HfPt2Zn (Fm-3m) by DFT (r2SCAN) => theoretical band gap 0.00 eV
Cs2O2 (Immm) by hybrid DFT (HSE06) => theoretical band gap 3.22 eV
Ca4Co3In16 (P4/mmm) by DFT (r2SCAN) => theoretical band gap 0.00 eV
Ta3W4Mo (P4/mmm) by DFT (r2SCAN) => theoretical band gap 0.00 eV
Pb3Cd3(BO3)4 (P63/m) by hybrid DFT (HSE06) => theoretical band gap 3.83 eV
GaUF6 (Fm-3m) by r2SCAN+U => theoretical band gap 2.83 eV
Ba3LaTe4 (Cmmm) by r2SCAN+rVV10 => theoretical band gap 0.00 eV
C18H13BrN2O (P-1) by hybrid DFT (HSE06) => theoretical band gap 3.61 eV
CdZn2Te3 (Cc) by GW (G0W0 from r2SCAN) => theoretical band gap 2.22 eV
Li5Ni5Sn2O12 (C2) by hybrid DFT (HSE06) => theoretical band gap 1.96 eV
MoO(HSO4)(SO4) (P21/c) by hybrid DFT (HSE06) => theoretical band gap 3.47 eV
Sr6NiGa (Amm2) by DFT (r2SCAN) => theoretical band gap 0.00 eV
VCrB (Cmcm) by DFT (r2SCAN) => theoretical band gap 0.00 eV
K2AgNbS4 (Fddd) by hybrid DFT (HSE06) => theoretical band gap 2.51 eV
(ClO2)RuF6 (P2/c) by hybrid DFT (HSE06) => theoretical band gap 2.94 eV
CoNiPt6 (P4/mmm) by DFT (r2SCAN) => theoretical band gap 0.00 eV
Y5Ni2Al (I4/mcm) by DFT (r2SCAN) => theoretical band gap 0.00 eV
FePdTeO6 (P42nm) by hybrid DFT (HSE06) => theoretical band gap 1.32 eV
Na6Si2Se7 (C2/c) by hybrid DFT (HSE06) => theoretical band gap 3.32 eV
Na2H2P2O7·6H2O (C2/c) by hybrid DFT (HSE06) => theoretical band gap 7.32 eV
Sr3W2O9 (C2/c) by GW (G0W0 from r2SCAN) => theoretical band gap 4.78 eV
Sr2CaMoO6 (Fm-3m) by hybrid DFT (HSE06) => theoretical band gap 3.42 eV; vs experiment: Sr2CaMoO6 (P21/c): band gap = 2.7 eV (powder, diffuse reflectance)
Cu2NiAsS4 (I-42m) by DFT (r2SCAN) => theoretical band gap 0.00 eV
FrCe(SO4)2 (P-3) by hybrid DFT (HSE06) => theoretical band gap 4.92 eV